compound, space group, case, method, remark, result, observed
PtSr2H6(1 1 0) slab, "Cmce, no. 64", 10.2-Å-thick slab, rev-vdW-DF2, -, electron affinity 2.23 eV, -
TcNa2I6, "R-3, no. 148", "I-site Br, 1 out of 24", r2SCAN+rVV10, -, density of states within about 0.4 eV of the Fermi level 0.825 states/eV per atom, -
KGaH2, Cmcm, "(001) surface, 18.0 Å film", LDA, -, electron affinity 2.50 eV, -
Ir2LaGe2(1 0 0) slab, "P4/nmm, no. 129", 4.3-Å-thick slab, r2SCAN, -, computed band gap 0.00 eV, "bulk Ir2LaGe2 (P4/nmm): band gap 0 eV (a metal, no gap)"
VSe5, Cmcm, -, MACE-MPA-0 (machine-learned potential), doubtful: it includes the strain energy of another functional's geometry, energy of formation -0.32 eV per atom, -
Cu4Mo(1 1 0) slab, "I4/mmm, no. 139", 5.4-Å-thick slab, r2SCAN, -, density of states within about 0.2 eV of the Fermi level 0.696 states/eV per atom, -
Y2RuNi3P4, P-4m2, "S substituting for P (site 2 of 3), 1 in 16", PBEsol, -, density of states within about 0.4 eV of the Fermi level 0.440 states/eV per atom, -
ZnIn7, Fm-3m, -, PBEsol, doubtful, density of states within about 0.4 eV of the Fermi level 0.533 states/eV per atom, -
Sn3TeSe3, P21/m, "(001) surface, 11.6 Å film", PBEsol, doubtful, density of states within about 0.2 eV of the Fermi level 0.493 states/eV per atom, -
Pd6YSb, "P4/mmm, no. 123", -, PBEsol, -, computed band gap 0.00 eV, -
Ni2ZnAl2, P4/mbm, -, HSE12s, -, density of states within about 0.4 eV of the Fermi level 0.155 states/eV per atom; shear modulus (Hill average) 82.58 GPa; Young's modulus (Hill average) 207.3 GPa; elastic constant C11 249.5 GPa; elastic constant C12 85.44 GPa; elastic constant C13 97.39 GPa, -
Mg3CdO4, Pmn21, "Ga substituting for Mg (site 1 of 2), 1 in 12", r2SCAN-L, doubtful: it includes the strain energy of another functional's geometry, substitution energy 2.43 eV, -
MgPbSe2, R3m, "(11-20) surface, 8.0 Å film", PBEsol, -, surface energy 0.41 J/m², -
OsTaSb(1 1 0) slab, "F-43m, no. 216", 6.5-Å-thick slab, PBEsol, -, surface energy 2.20 J/m², -
ZrCu2Sn, P63/mmc, "(10-10) surface, 7.4 Å film", HSE12s, -, density of states within about 0.2 eV of the Fermi level 0.385 states/eV per atom, -
Ga2Ni4Zr3HfSb2, "C2, no. 5", -, SevenNet-l3i5 (machine-learned potential), -, energy of formation -0.67 eV per atom, -
Cu2ZnSnS4, I-4, -, r2SCAN0, -, computed widest gap near the Fermi level 2.422 eV; computed gap between filled and empty levels 2.422 eV, -
Ge2Bi2Se5(0 1 0) slab, "Cm, no. 8", 11.5-Å-thick slab, TM, -, electron affinity 3.73 eV, -
SrRh2Zn2, I4/mmm, "(100) surface, 4.3 Å film", r2SCAN, -, mean distance to the nearest neighbour 2.566 Å; distance between the film's outermost nuclei 2.449 Å; shortest distance between two atoms 2.436 Å, -
Ti2STe3, "Pm, no. 6", "two-dimensional (2D) nanosheet, layer number N = 1", HSE06+D3(BJ), doubtful, work function 4.83 eV, -
NbCs2SeCl5(1 0 0) slab, "I4mm, no. 107", 14.6-Å-thick slab, r2SCAN, -, surface energy 0.11 J/m², -
MnCl2Br2, P-1, "neutral Mn vacancy, 30-atom cell", PBEsol+DMFT, -, largest lasting moment of a d shell in the paramagnet 3.283 μB; largest instantaneous moment of a d shell 3.490 μB, -
CuYSe2, "P21/c, no. 14", "neutral Li at an interstitial site, 32-atom supercell, elemental reference states", LDA, doubtful: it includes the strain energy of another functional's geometry, defect formation energy -0.27 eV, -
Ni5Pt6Mo, -, "(001)-cut slab, ~11 Å thick ({110} of the parent tetragonal lattice), outermost Ni replaced by Co", PBEsol, -, mean distance to the nearest neighbour 2.569 Å; height between the outermost atoms 9.454 Å; distance from a replaced site to the nearest atom of the rest of the film 2.532 Å, -